{"formula": "Zr3Al", "sg": "Pmm2", "case": "same cell size and shape as MgZr3", "xc": "DFT-PBEsol", "mean density of states in a window of roughly ±0.2 eV centred on EF [states/eV per atom]": 1.018, "average Fermi velocity [10⁵ m/s]": 2.366, "direction-averaged Drude plasma frequency [eV]": 3.253, "(ρλ)_avg over directions [10⁻¹⁶ Ω m²]": 14.07}
{"formula": "ordered Zr2.5Ti0.5Sn", "sg": "I4/mmm", "case": "+3% [001]/[110] shear strain", "xc": "DFT-PBEsol", "mean density of states in a window of roughly ±0.2 eV centred on EF [states/eV per atom]": 1.230, "energy relative to the unstrained structure [meV/atom]": 4.391, "τ [GPa]": 2.233}
{"formula": "ZnPdSrBa", "sg": "R3m", "xc": "optB86b-vdW", "mean density of states in a window of roughly ±0.2 eV centred on EF [states/eV per atom]": 0.735}
{"formula": "Ti4N", "sg": "Pm-3m", "case": "same cell size and shape as Zr4N", "xc": "DFT-PBEsol", "mean density of states in a window of roughly ±0.2 eV centred on EF [states/eV per atom]": 1.358, "maximum local spin moment [Bohr magnetons]": 0.000, "direction-averaged Drude plasma frequency [eV]": 2.751, "(ρλ)_avg over directions [10⁻¹⁶ Ω m²]": 13.44, "spin polarization ratio near the Fermi energy [%]": -6.63}
{"formula": "Si3Ge2Sn", "sg": "P3m1", "case": "-0.8% uniaxial strain along [0001]", "xc": "DFT (LDA)", "mean density of states in a window of roughly ±0.2 eV centred on EF [states/eV per atom]": 0.060}
{"formula": "ordered Sn0.375Si0.125Ge0.5", "sg": "Amm2", "case": "biaxially strained by +1% in the (100) plane, cell otherwise fixed", "xc": "r²SCAN-L", "mean density of states in a window of roughly ±0.2 eV centred on EF [states/eV per atom]": 0.063}
{"formula": "hexagonal CoMnGe", "case": "biaxial ε∥ = +0.8%, (10-10) plane", "observed": "CoMnGe (hexagonal Ni2In-type, P63/mmc): ordered moment = 2.4 μB (for Mn, NMR)", "xc": "DFT-HSE06", "mean density of states in a window of roughly ±0.2 eV centred on EF [states/eV per atom]": 0.328, "spin polarization ratio near the Fermi energy [%]": -20.77, "maximum local spin moment [Bohr magnetons]": 3.990, "energy relative to the unstrained structure [meV/atom]": 1.187, "average in-plane stress (tensile positive) [GPa]": 1.668}
{"formula": "MgTi4C2P", "sg": "P-6m2", "xc": "DFT-HSE06", "mean density of states in a window of roughly ±0.2 eV centred on EF [states/eV per atom]": 0.459}
{"formula": "Al4Mo2Sc", "sg": "I4/mmm", "xc": "MS2", "mean density of states in a window of roughly ±0.2 eV centred on EF [states/eV per atom]": 0.461}
{"formula": "AuTa4", "sg": "Fmmm", "case": "biaxial ε∥ = -2%, (010) plane", "xc": "v2-sregTM", "mean density of states in a window of roughly ±0.2 eV centred on EF [states/eV per atom]": 0.882}
{"formula": "PtRu2Sc3", "sg": "Cmmm", "case": "same cell size and shape as Sc3Ru2Ni", "xc": "WC", "mean density of states in a window of roughly ±0.2 eV centred on EF [states/eV per atom]": 0.419}
{"formula": "ZnGe", "sg": "Cmc21", "xc": "DFT-PBEsol", "remark": "doubtful", "mean density of states in a window of roughly ±0.2 eV centred on EF [states/eV per atom]": 0.327}
{"formula": "NbWSeTe3", "sg": "P3m1", "xc": "r²SCAN+rVV10", "remark": "doubtful: two programs disagree under rVV10", "mean density of states in a window of roughly ±0.2 eV centred on EF [states/eV per atom]": 0.576}
{"formula": "CuMoTi2", "sg": "P4/mmm", "xc": "WC", "mean density of states in a window of roughly ±0.2 eV centred on EF [states/eV per atom]": 0.990, "average Fermi velocity [10⁵ m/s]": 3.200}
{"formula": "CuHfGe", "sg": "P4/nmm", "xc": "DFT-PBEsol", "mean density of states in a window of roughly ±0.2 eV centred on EF [states/eV per atom]": 0.336, "direction-averaged Drude plasma frequency [eV]": 4.851, "bare in-plane plasma frequency ωp,ab [eV]": 4.896, "bare c-axis plasma frequency ωp,c [eV]": 4.758, "(ρλ)_avg over directions [10⁻¹⁶ Ω m²]": 13.86, "ρλ perpendicular to the c-axis [10⁻¹⁶ Ω m²]": 14.09}
{"formula": "CuPt5Zn2", "sg": "I4/mmm", "xc": "LDA (VWN)", "remark": "doubtful", "mean density of states in a window of roughly ±0.2 eV centred on EF [states/eV per atom]": 0.579}